Simulation summary

At the a Pourbaix diagram (r2SCAN, with tabulated energies of ions and oxides) level, U2ReOs2 (Cmcm) (pH: 7) shows a ΔG_pbx (pH 7, 1.23 V) of 7.46 eV/atom and a fraction of atoms, not counting oxygen and hydrogen, that pass into solution or the gas phase at pH 7 and a potential of 1.23 V of 60 %.
According to a Pourbaix diagram (r2SCAN, with tabulated energies of ions and oxides), Cs5Cu4O9 (Immm) (pH: 7) has a ΔG_pbx (pH 7, 1.23 V) of 0.45 eV/atom, a fraction of atoms, not counting oxygen and hydrogen, that pass into solution or the gas phase at pH 7 and a potential of 1.23 V of 56 % and a V(O-containing solid products)/V(parent) at pH 7, E = 1.23 V of 0.2.
At the a Pourbaix diagram (r2SCAN+rVV10, with tabulated energies of ions and oxides) level, Ba3Sn2O5(OH)4 (C2) (pH: 7) shows a ΔG_pbx (pH 7, 1.23 V) of 0.21 eV/atom, a fraction of atoms, not counting oxygen and hydrogen, that pass into solution or the gas phase at pH 7 and a potential of 1.23 V of 60 % and a V(O-containing solid products)/V(parent) at pH 7, E = 1.23 V of 0.3.
At the a Pourbaix diagram (r2SCAN, with tabulated energies of ions and oxides) level, Ra2GdBiO6 (Fm-3m) (pH: 7) shows a ΔG_pbx (pH 7, 1.23 V) of 0.29 eV/atom, a fraction of atoms, not counting oxygen and hydrogen, that pass into solution or the gas phase at pH 7 and a potential of 1.23 V of 75 % and a V(O-containing solid products)/V(parent) at pH 7, E = 1.23 V of 0.3.